PtTi5 in Cmmm by PBEsol => calculated bandgap 0.00 eV
AgMnSnTe3, thin film exposing the (001) face, ~9 Å thick, indexed on the ordered crystal's axes, outermost Te replaced by Se by PBEsol+DMFT => calculated bandgap 0.00 eV
Ca2GeO6Ti in I4/m by PBEsol => calculated bandgap 2.99 eV
Mg2Si in P4/nmm by PBEsol => calculated bandgap 0.00 eV; vs measured: Mg2Si (Fm-3m): band gap 0.8 eV (approximate value)
Co3CuPt4 in P4/mmm by HISS => calculated bandgap 0.00 eV
SnHgS2 in P-3m1, (10-10) surface, 12.6 Å film by SOGGA => calculated bandgap 0.29 eV
Mg3N2 in P63/mmc, (10-10) surface plane, film thickness 9.0 Å by HSE12 => calculated bandgap 1.55 eV; vs measured: bulk Mg3N2 (Ia-3): band gap 2.8 eV
Ni2PtF8, (001) film, about 8 Å thick (on the ordered crystal's own axes) by HISS (remark: not the ground state) => calculated bandgap 4.83 eV
ordered Al0.25In0.5Ga0.25Se0.5S0.5 in Cm by rev-vdW-DF2 => calculated bandgap 1.44 eV
Al2BaTe4 in P4/nbm by HSE06 => calculated bandgap 2.33 eV
BaTiBi3 in P63/mmc, (10-10) surface, 19.5 Å film by HSE06 => calculated bandgap 0.00 eV
HfCuGe2 in P4/nmm, (100) surface, 9.4 Å film by PBEsol => calculated bandgap 0.00 eV; vs measured: bulk HfCuGe2 (P4/nmm): band gap 0 eV (a metal, no gap)
Sr6SiSn2 in P-62m, (10-10) surface, 14.9 Å film by HISS => calculated bandgap 0.00 eV
Bi3Cd2SbSr4 in Cm by HSE06 => calculated bandgap 0.61 eV
O16Ti3W5 in P1 by HSE06 => calculated bandgap 0.47 eV
NbMnIrAl in F-43m, (110) surface, 8.6 Å film by HSE06 (remark: doubtful) => calculated bandgap 0.39 eV
In2Mg in Cm, (0 1 0) surface plane, film thickness 8.4 Å by HSE06 => calculated bandgap 0.00 eV
YAgSe2 in P-3m1 by MS-PBEl => calculated bandgap 1.40 eV
Ga2N4ScY in Pmm2 by HSE06 => calculated bandgap 2.47 eV
Ba3TaTi2O9 in P-3m1 by HSE06 => calculated bandgap 0.00 eV
GaGeMg4Pt2 in P-6m2, (11-20) surface plane, film thickness 10.9 Å by HSE06 => calculated bandgap 0.00 eV
BaO in P63/mmc, (10-10) surface plane, film thickness 11.7 Å by HSE06 => calculated bandgap 2.64 eV; vs measured: bulk BaO (Fm-3m): band gap 4.2 eV (single crystal)
Hf2FePtSb2 in I-42d, (110) surface, 10.9 Å film by HSE06 => calculated bandgap 0.48 eV
Se4Zr3 in C2/m, (1 1 0) surface plane, film thickness 10.4 Å by HSE06 => calculated bandgap 0.00 eV
Ag3Te in P63/mmc, (0001) surface plane, film thickness 4.7 Å by HISS => calculated bandgap 0.53 eV
ordered In0.25Ga0.75P0.25As0.75 in R3m, (11-20) surface plane, film thickness 10.1 Å by HSEsol+SOC => calculated bandgap 1.35 eV
BaO6SbTa in P312 by DD-RSH-CAM => calculated bandgap 6.05 eV
NbRhAu in I4mm by HISS => calculated bandgap 0.00 eV
KSrBi in P63/mmc by r2SCAN => calculated bandgap 0.30 eV
O4TiW in I41md, (1 1 0) surface plane, film thickness 11.9 Å by r2SCAN => calculated bandgap 0.00 eV
Ca2InIr2, thin film exposing the (100) face, ~10 Å thick, indexed on the ordered crystal's axes, outermost Ca replaced by Y by PBEsol => calculated bandgap 0.00 eV
InO4W in P21/c, (0 1 0) surface plane, film thickness 7.2 Å by PBEsol => calculated bandgap 0.00 eV